Computed values

PET-OMat-S (machine-learned potential) run on Rb2SnCl6 in P-3m1 finished: volume per atom = 33 Å^3/atom [measured: Rb2SnCl6 (Fm-3m): volume = 28.94 Å³/atom (diffraction)]
DD-r2SCANH run on ordered BeTe₀.₂₅S₀.₇₅ in No. 6 finished: theoretical Eg^dir = 3.155 eV
r²SCAN run on Cd₃Zn₃S₄Se₂ in No. 156 finished: a = 4.038 Å, lattice parameter c = 19.98 Å, calculated density = 4.826 g/cm3, average nearest-neighbour interatomic distance = 2.432 Å
PBEsol run on RbKSe in No. 62 finished: average electron effective mass = 0.26 m0
PBEsol run on Mg₂ScPd in No. 216 finished: E_f = -0.4 eV per atom
r2SCAN+D3(BJ) run on Hf₂ZrSnSe₈ in No. 156, +2.4% shear strain between [11-20] and [0001] finished: E(ε) − E(0) = 0.451 meV/atom, τ_shear = 0.234 GPa
rVV10 run on HP1-SiS₂ finished: volume per atom = 23 Å^3/atom [measured: SiS2 (I-42d): volume = 21.34 Å³/atom (diffraction)]
PET-OMat-S (machine-learned potential) run on Ga2InN2Sb in Cm finished: E_f = 0.0 eV per atom
r²SCAN run on Pt2Ag in P-3m1 finished: a = 2.773 Å, lattice parameter c = 7.099 Å, calculated density = 17.50 g/cm3, average nearest-neighbour interatomic distance = 2.773 Å
r²SCAN run on RbMgP in P4/nmm finished: average electron effective mass = 0.21 m0
HSE06 run on LiMgGaO3 in Imm2 finished: theoretical Eg^dir = 5.341 eV
PET-MAD-S 1.6 (machine-learned potential) run on ZnP₂ in No. 33 finished: polycrystalline shear modulus in the Voigt-Reuss-Hill approximation = 46.65 GPa, Young's modulus (Voigt–Reuss–Hill average) = 114.8 GPa, Poisson's ratio (Hill) = 0.231, longitudinal sound velocity vl (polycrystalline) = 6.102 km s⁻¹, vt (polycrystal) = 3.610 km s⁻¹, elastic-constant Debye temperature TD = 440.9 K [measured: ZnP2 (P43212): shear modulus = 39.3 GPa (by ultrasound, on a single crystal); ZnP2 (α, P41212): Debye temperature = 465 K]
HSE12+SOC run on Ba2IrO4 in I4/mmm, +1% biaxial strain in the (110) plane finished: theoretical band gap Eg = 0.0 eV [measured: Ba2IrO4 (I4/mmm): band gap = 0.11 eV (film, 295 K, optical absorption edge)]
vdW-DF2 run on InYTe₂ in No. 160 finished: theoretical band gap Eg = 0.7 eV
SevenNet-l3i5 (machine-learned potential) run on SrPbCdO₂Br₂ in No. 8 (remark: without LO-TO splitting) finished: highest Γ-point phonon frequency = 481 1/cm
PBEsol run on Sr₂ScTaO₆ in No. 123 (remark: doubtful) finished: hole effective mass (harmonic mean over directions) = 0.762 m0